Computed values

crystal & symmetry & system & method & remark & result & measured \\
\hline
monoclinic GaB$_{4}$P$_{5}$ & Cm & - & PBE+D3(BJ) & doubtful & directionally averaged hole effective mass (harmonic mean) 0.313 mₑ & - \\
orthorhombic Nb$_{2}$WMoSe$_{8}$ & Pmm2 & uniaxial ε_[001] = -2.25%, ε$_{⊥}$ = 0 & PBE+D3(BJ) & doubtful: the average over energy may be far from the value at the Fermi level itself, and can even change the other way & near-Fermi-level density of states (DOS, window half-width ≈ 0.4 eV) 0.480 states/eV per atom & - \\
cubic perovskite cesium cadmium fluoride & Pm-3m & - & PBEsol+D3(BJ) & - & electron band mass 0.39 mₑ & - \\
Pt6AgIn & P4/mmm & - & DFT-r2SCAN & - & average volume per atom 16.0 Å^3/atom & - \\
tetragonal Na$_{2}$SrSnS$_{4}$ & I-42m & - & PET-MAD-S 1.6 (machine-learned potential) & - & average volume per atom 25.4 Å^3/atom & Na2SrSnS4 (R3c): volume = 24.32 Å³/atom (296 K, diffraction) \\
rhombohedral LaY$_{4}$P$_{5}$ & R-3m & - & DFT (LDA) & - & calculated bandgap energy 0.00 eV & - \\
Hf2ZrSe4Te2 & P3m1 & - & rev-vdW-DF2 & - & formation energy per atom -1.17 eV/atom & - \\
orthorhombic TiV$_{2}$NbS$_{8}$ & Cmm2 & - & DFT-PBEsol & - & crystallographic density D$_{x}$ 3.808 g/cm^3; mean nearest-neighbour distance 2.304 Å; length of lattice vector a 8.178 Å; lattice parameter b 8.220 Å; c 6.476 Å; average of the 3 shortest interatomic distances from the S site 2.362 Å & - \\
orthorhombic Ga$_{3}$RuC$_{4}$ & Immm & - & MACE-MPA-0 (machine-learned potential) & - & average volume per atom 11.0 Å^3/atom & - \\
monoclinic ordered Ta$_{0.25}$Nb$_{0.75}$Se$_{2}$ & P2/m & - & DFT-PBEsol & - & calculated bandgap energy 0.00 eV & - \\
K6ZnTe4 & P63mc & -1% biaxial strain in the (0001) plane & PET-MAD-S 1.6 (machine-learned potential) & - & average volume per atom 38.5 Å^3/atom & - \\
tetragonal Be$_{4}$EuCo$_{4}$ & P4$_{2}$/nmc & - & PBE+U & - & max. atomic spin moment m$_{s}$ 6.650 Bohr magnetons & - \\
tetragonal ordered Hg$_{0.5}$Zn$_{0.5}$Al$_{3}$ & P4/mmm & (110) in-plane biaxial strain of +1.2% & DFT-PBEsol & doubtful & energy relative to the unstrained structure 2.179 meV atom⁻¹ & - \\
Hf2SnO6 & Immm & - & DFT-r2SCAN & without LO-TO splitting & ω$_{max}$(Γ) 675 cm^-1 & - \\
zinc blende silicon carbide & - & - & MEAM (force field) & - & relative energy vs. the R3m polymorph -4.59 meV atom⁻¹ & - \\
trigonal VSSe & P3m1 & (0001) in-plane biaxial strain of -0.8% & PBE+D3(BJ) & - & average volume per atom 17.2 Å^3/atom & - \\
orthorhombic TiVP$_{2}$ & Imm2 & (010) in-plane biaxial strain of +2.4% & DFT-r2SCAN & - & near-Fermi-level density of states (DOS, window half-width ≈ 0.2 eV) 0.519 states/eV per atom; mean carrier speed at the Fermi energy 2.162 10⁵ m/s; spin polarisation of the electronic states near the Fermi level -29.73 %; max. atomic spin moment m$_{s}$ 0.664 Bohr magnetons; energy relative to the unstrained structure 12.37 meV atom⁻¹; average in-plane stress (tensile positive) 5.654 GPa & - \\
monoclinic aluminium tantalate (AlTaO$_{4}$) & Cm & Cm ordered phase, 50% dissimilar pairs & HSE03 & - & calculated bandgap energy 4.91 eV & - \\
HfPbGeSiO8 & P2 & - & DFT-PBEsol & doubtful & directionally averaged hole effective mass (harmonic mean) 1.167 mₑ & - \\
Hg3Zn3OTe5 & P3m1 & - & DFT-PBEsol & - & formation energy per atom -0.18 eV/atom & - \\
orthorhombic CdInAlO$_{4}$ & Imma & shear strain of +3.38% between the [001] and [100] directions & DFT-PBE & - & mean nearest-neighbour distance 2.020 Å; shortest In–neighbor distance in the first coordination shell 2.155 Å; largest In–ligand distance in the first coordination shell 2.212 Å & - \\
Pb11Bi & Pmm2 & +1.6% uniaxial strain along [001] & SCAN & - & average volume per atom 30.7 Å^3/atom & - \\
rhombohedral Mg$_{5}$Zn$_{2}$O$_{7}$ & R-3m & - & DFT-PBEsol & - & lowest zone-centre optic mode frequency (negative when imaginary) 78.56 cm^-1 & - \\
SnGeSi2O8 & Immm & +1.5% shear strain between [001] and [100] & DFT-PBEsol & - & electron band mass 0.31 mₑ & - \\